WSTe (R3m), sheet, 2 layers by LDA (remark: doubtful) → electron affinity (EA) 5.84 eV
Si3N4, (0001) film, about 7 Å thick, with As for the outermost N by PBE → electron affinity (EA) 4.17 eV
C (R-3), (10-11) surface, 10.2 Å film, hydrogen-capped by PBE → electron affinity (EA) 0.36 eV
rhombohedral Li2NbBiO6(11-20) surface (R-3, #148), 7.8 Å thick by vdW-DF-cx → electron affinity (EA) 6.02 eV
anatase-type SnO2 (I41/amd), (110) surface, 7.1 Å film by PBEsol → electron affinity (EA) 5.22 eV [experimental value: SnO2 (P42/mnm): electron affinity = 4.8 eV]
rutile titania(001) surface, 8.9 Å thick by PBEsol → electron affinity (EA) 3.95 eV [experimental value: TiO2 (rutile, P42/mnm): electron affinity = 3.9 eV (approximate)]
W2MoS4Se2, Fe substituting for W (next to 6 S) in a sheet, 25% Fe by r²SCAN → electron affinity (EA) 5.13 eV
hexagonal Ca2SbBr(11-20) surface (P-6m2, #187), 7.9 Å thick by AM05 → electron affinity (EA) 2.09 eV
Sn2SiGe3 (Cm), (010) surface, 8.4 Å film, hydrogen-capped by PBE → electron affinity (EA) 3.22 eV
zincblende indium(III) phosphide(110) surface, 10.5 Å thick by HSE06@PBE → electron affinity (EA) 3.92 eV [experimental value: electron affinity = 4.38 eV (single crystal, (110) face, photoelectric threshold minus gap)]
In2Sb2Te5Se, sheet by r²SCAN (remark: doubtful) → electron affinity (EA) 4.43 eV
SnGeO4 (P-421m), (100) surface, 9.3 Å film by HSE06 → electron affinity (EA) 6.18 eV
Sr2MgB2O6 (C2/m), (100) surface, 4.0 Å film by HSE06@PBE → electron affinity (EA) 1.29 eV
SnPtS4, sheet by RPBE → electron affinity (EA) 4.70 eV
GaS (P63mc), sheet, 1 layer by PBE0@PBE → electron affinity (EA) 3.20 eV
AlN (F-43m), (110) surface, 6.2 Å film by r²SCAN → electron affinity (EA) 3.01 eV [experimental value: AlN (phase not stated): electron affinity = 1.9 eV (clean surface, approximate)]
HfO2 (P42/nmc), (100) surface, 3.6 Å film by optB88-vdW → electron affinity (EA) 2.61 eV [experimental value: HfO2 (phase not stated): electron affinity = 2.5 eV]
monoclinic ZrTi2SnS8 (P2, #3), sheet, 2 ML by r²SCAN (remark: doubtful: the cells may differ in a second way, such as a distortion that only some of them made, so their differences needn't come from the stated change) → electron affinity (EA) 6.02 eV
alpha-cristobalite SiO2 (P43212), (001) surface, 8.8 Å film by PBEsol → electron affinity (EA) 4.51 eV [experimental value: SiO2 (phase not stated): electron affinity = 0.9 eV]
PbSb2O6 (P-31m), (11-20) surface, 5.4 Å film by HSE06 → electron affinity (EA) 4.05 eV
monoclinic indium(II) selenide, sheet, thickness 1 layer by PBE+D3(BJ) → electron affinity (EA) 3.71 eV [experimental value: InSe (layered, R3m): electron affinity = 4.45 eV (few layers)]
GaSe (P-6m2), sheet, 4 layers by r2SCAN+D3(BJ) → electron affinity (EA) 3.84 eV [experimental value: GaSe (phase not stated): electron affinity = 3.35 eV]
orthorhombic SnGe4Si(010) surface (Imm2, #44), 4.1 Å slab, dangling bonds saturated with H by PBEsol → electron affinity (EA) 3.37 eV
CdI2-type magnesium diiodide, sheet, 3 ML by r2SCAN+D3(BJ) → electron affinity (EA) 2.49 eV
CuPt-ordered In2PAs(11-20) surface, 6.3 Å thick by PBE → electron affinity (EA) 4.51 eV
rhombohedral Al2AsSb(11-20) surface (R3m, #160), 10.5 Å thick by SCAN → electron affinity (EA) 4.52 eV
HfZrSe4, sheet by HSE06 → electron affinity (EA) 4.93 eV
trigonal CdHgTe2(11-20) surface (P3m1, #156), 9.2 Å thick by PBEsol+D3(BJ) → electron affinity (EA) 3.80 eV
rhombohedral ZnHgSTe(11-20) surface (R3m, #160), 4.3 Å thick by PBE+D3 → electron affinity (EA) 3.38 eV
ScAlN2 (P3m1), (11-20) surface, 8.3 Å film by r²SCAN → electron affinity (EA) 1.85 eV
tetragonal Ga3P2As(100) surface (I-4m2, #119), 7.8 Å thick by PBE → electron affinity (EA) 3.99 eV
orthorhombic Ti2N2O(010) surface (Cmc2_1, #36), 6.0 Å thick by PBEsol → electron affinity (EA) 2.66 eV